DFT results

- cubic zinc(II) oxide (ZnO) (F-43m): PBE+D3(BJ) (remark: without LO-TO splitting) highest-frequency Γ mode without LO–TO splitting 377 cm^-1 [measured: ZnO (P63mc): highest zone-centre phonon 552 cm⁻¹ (the silent B1 mode, at 10 K, by inelastic neutron scattering, on a single crystal)]
- In3Al (P4/mmm): WC (remark: without LO-TO splitting) highest-frequency Γ mode without LO–TO splitting 185 cm^-1
- rhombohedral ordered Hf₀.₅Zr₀.₅C (R-3m), +2% biaxial strain in the (0001) plane, other dimensions held: PBEsol (remark: without LO-TO splitting) highest-frequency Γ mode without LO–TO splitting 651 cm^-1
- anatase TiO2 (I41/amd), -3% biaxial strain in the (100) plane, other dimensions held: PBEsol (remark: without LO-TO splitting) highest-frequency Γ mode without LO–TO splitting 708 cm^-1 [measured: unstrained TiO2 (anatase, I41/amd): highest zone-centre phonon 639 cm⁻¹ (powder, Raman)]
- trigonal VCo₂ (P-3m1): PET-OMat-S (machine-learned potential) (remark: without LO-TO splitting) highest-frequency Γ mode without LO–TO splitting 255 cm^-1
- Ta2TiCN2 (Pm): MACE-MPA-0 (machine-learned potential) (remark: without LO-TO splitting) highest-frequency Γ mode without LO–TO splitting 601 cm^-1
- rock-salt indium(III) nitride: MACE-MPA-0 (machine-learned potential) (remark: without LO-TO splitting) highest-frequency Γ mode without LO–TO splitting 212 cm^-1 [measured: InN (F-43m): highest zone-centre phonon 457 cm⁻¹ (film, Raman scattering)]
- rhombohedral ordered In₀.₅Al₀.₅Sb (R3m), +2.25% shear strain between [1-100] and [0001]: PET-OMat-S (machine-learned potential) (remark: without LO-TO splitting) highest-frequency Γ mode without LO–TO splitting 295 cm^-1